First-principles data

ZnAsS3 in C2/m, monoclinic by TASK => computed minimum direct band gap 2.392 eV
LaInS2 in Amm2, orthorhombic by DFT (LDA) (remark: without LO-TO splitting) => maximum zone-center phonon frequency (no LO-TO splitting) 290 cm^-1
GeTiO4 in Cmmm, orthorhombic by rigid-ion Morse (force field) => softest optical mode frequency at q = 0 (negative if unstable) 223.8 cm^-1
Hg4SSeTe2 in I-42m, tetragonal, +1.2% uniaxial strain along [110] by DFT-PBEsol => strain energy 0.556 meV/atom, tension-positive uniaxial stress 0.492 GPa
MgInAlO4 in R3m, +1% uniaxial strain along [0001] by DFT-PBEsol => strain energy 0.625 meV/atom, tension-positive uniaxial stress 1.974 GPa
CuGePSe in R3m, rhombohedral by DFT-r2SCAN => formation enthalpy -0.20 eV per atom
Zr2CoSi2 in C2/m, monoclinic by HISS => average volume per atom 15.6 Å^3/atom
In4Bi in P-3m1, -0.8% uniaxial strain along [1-100] by DFT-PBEsol => computed bandgap energy 0.00 eV
Ge2Nb4GaSiSb4 in I-42m, tetragonal by DFT-PBEsol => near-Fermi-level density of states (DOS, window half-width ≈ 0.4 eV) 0.275 states/eV per atom, Hill-averaged shear modulus G_H 101.9 GPa, E_VRH 246.1 GPa, maximum phonon frequency at Γ (simulation cell) 325.2 cm^-1, E_mix (ref. GeNb2SiSb2 and GeNb2GaSb2, both P-4m2) -9.957 meV/atom, Poisson's ratio ν_H in the Hill approximation 0.208
Sn2CGe in Fmm2, orthorhombic by DFT-PBEsol => formation enthalpy 0.53 eV per atom
AgCu in P6_3/mmc, hexagonal by BEEF-vdW => formation enthalpy 0.32 eV per atom
Ba2SrNAs in P4/mmm by PET-MAD-S 1.6+D3(BJ) (machine-learned potential) => average volume per atom 29.1 Å^3/atom
YInN2 in Pmn2_1, orthorhombic by PET-MAD-S 1.6 (machine-learned potential) => average volume per atom 17.0 Å^3/atom
Ag2CuRu in P4mm, tetragonal by DFT-PBEsol (remark: without LO-TO splitting) => maximum zone-center phonon frequency (no LO-TO splitting) 231 cm^-1
AgTlSiSe4 in I-4, tetragonal by DFT-r2SCAN => D_calc 5.872 g cm⁻³, ⟨d_NN⟩ 2.404 Å, lattice parameter a 5.796 Å, c 11.05 Å, ⟨d⟩ from the Tl site to its 4 NNs 2.705 Å
Y2Cu2GeSn in P3m1, trigonal by DFT-PBEsol => formation enthalpy -0.68 eV per atom
ZrAg5 in P4/mmm, tetragonal by DFT-PBEsol => softest optical mode frequency at q = 0 (negative if unstable) 65.12 cm^-1, phonon-limited basal-plane resistivity at 300 K 12.84 micro-ohm cm, phonon resistivity ρ_ph parallel to c at T = 300 K 22.75 micro-ohm cm, λ_e-ph 0.459, electron MFP at 300 K 10.63 nm
KCa2InI6 in R3 by DFT-PBEsol => bulk modulus B 17 GPa
HfV4 in C2/m by MACE-MPA-0 (machine-learned potential) (remark: doubtful: it relaxed to a cell whose proportions differ from the given one's by over 8%) => formation enthalpy 0.13 eV per atom
ScAgCuAl in F-43m, cubic by DFT (LDA) => formation enthalpy -0.39 eV per atom
CsRbHfCl6 in F-43m, cubic by DD-r2SCANH => computed bandgap energy 7.43 eV
bismuth oxyselenide (Bi2O2Se) in I4/mmm, tetragonal, -1% uniaxial strain along [100] by DFT-PBEsol => average volume per atom 18.2 Å^3/atom [lab value: unstrained Bi2O2Se (I4/mmm): volume = 18.49 Å³/atom (diffraction)]
corundum-type V2O3 in R-3c by PBEsol+U => computed bandgap energy 0.00 eV [lab value: V2O3 (monoclinic, antiferromagnetic insulator, C2/c): band gap = 0.75 eV (single crystal, optical conductivity)]
MnRh in Pm-3m, cubic, +1.6% biaxial strain in the (110) plane by SCAN+rVV10 => average volume per atom 13.8 Å^3/atom [lab value: unstrained MnRh (Pm-3m): volume = 14.10 Å³/atom (diffraction)]
CsVS2 in C2/c, monoclinic, on the lattice of CsVSe2 by DFT-PBEsol => softest optical mode frequency at q = 0 (negative if unstable) 30.51 cm^-1
L10 iron platinum in P4/mmm, tetragonal by DFT-HSE06 => magnetic moment 1.86 μB per atom [lab value: net moment = 1.7 μB/atom]
V2CuCS2 in P3m1 by DFT-HSE06 => computed bandgap energy 0.00 eV
FeSn4 in I4/mmm by DFT-PBEsol => average volume per atom 22.5 Å^3/atom
AgCdSn in I4mm, tetragonal by WC (remark: doubtful) => avg. Fermi velocity v_F 10.68 10⁵ m/s
V2Zn5Fe in C222, orthorhombic by DFT (LDA) => magnetic moment 0.00 μB per atom
Cu3N in P6322 by DFT-PBEsol => softest optical mode frequency at q = 0 (negative if unstable) -47.75 cm^-1
elemental sodium (Na) in Im-3m, cubic, -2.25% biaxial strain in the (111) plane by DFT-PBEsol => ab-plane ρ × λ 13.68 10⁻¹⁶ Ω m², c-axis resistivity–mean free path product 13.73 10⁻¹⁶ Ω m², avg. in-plane stress (+ = tension) -0.366 GPa